Simulation summary

Calculations on AgZn<sub>2</sub>GaO<sub>4</sub> [I-42m] with r²SCAN yield a volume of 12.6 Å³/atom.

Calculations on the (010) face of TiPoO<sub>4</sub> [C2/c] with r²SCAN yield a surface energy of 0.63 J/m2.

With an optimally tuned hybrid (PBE-based, with a spin-orbit correction), we obtain for CuGaGeSiAsP<sub>3</sub> [P1] a calculated excess of the least direct gap over the band gap, by the optimally tuned hybrid of 0.21 eV.

With HSE, we obtain for KBa<sub>3</sub>AgHgBi<sub>2</sub> [Pmm2] (remark: without spin-orbit coupling) a calculated band gap of 0.15 eV.

With r2SCAN+rVV10, we obtain for the (010) face of GaSeCl [Pmn2<sub>1</sub>] a surface energy of 0.11 J/m2.

With r²SCAN, we obtain for TiNb3V7Mo [P3m1] a volume of 15.2 Å³/atom.

When Ti3O5 (C2/c) is measured, the volume is 10.68 Å³/atom (300 K, diffraction). Calculations on gamma-trititanium pentoxide [C2/c] with r2SCAN+U yield a volume of 10.9 Å³/atom.

With r²SCAN, we obtain for Ti<sub>2</sub>Ni<sub>2</sub>Sn [P4<sub>2</sub>/mnm] a formation energy of -0.50 eV/atom.

With HSE06+D3, we obtain for ordered Sb<sub>2</sub>Te<sub>1.5</sub>Se<sub>1.5</sub> [R3m] a formation energy of -0.21 eV/atom.

With r2SCAN+U, we obtain for Cu<sub>6</sub>SnO<sub>8</sub> [Fm-3m] (temperature: 300, grain: 50) (remark: without scattering by spins) a lattice thermal conductivity in its best direction at 300 K by the Boltzmann equation in r2SCAN+U of 12.66 W/(m K), a mean lattice thermal conductivity with one isotope of each element at 300 K by the Boltzmann equation in r2SCAN+U of 12.98 W/(m K), a lattice thermal conductivity along a at 300 K by the Boltzmann equation in r2SCAN+U of 12.66 W/(m K), a lattice thermal conductivity along b at 300 K by the Boltzmann equation in r2SCAN+U of 12.66 W/(m K) and a lattice thermal conductivity along c at 300 K by the Boltzmann equation in r2SCAN+U of 12.66 W/(m K).

With HSE, we obtain for YGe<sub>2</sub>Si<sub>6</sub>O [R-3m] a calculated band gap of 1.15 eV.

Measurements on GdFeNi4 (P6/mmm) find a saturation moment per atom of 0.542 μB. Calculations on GdFeNi<sub>4</sub> [Pmma] with r²SCAN yield a largest atomic moment of 7.15 μB, a magnetisation of 0.39 T, a size of the spin polarisation at Fermi level of 50 % and a lead of parallel spins over the best other order of -31 meV per magnetic atom.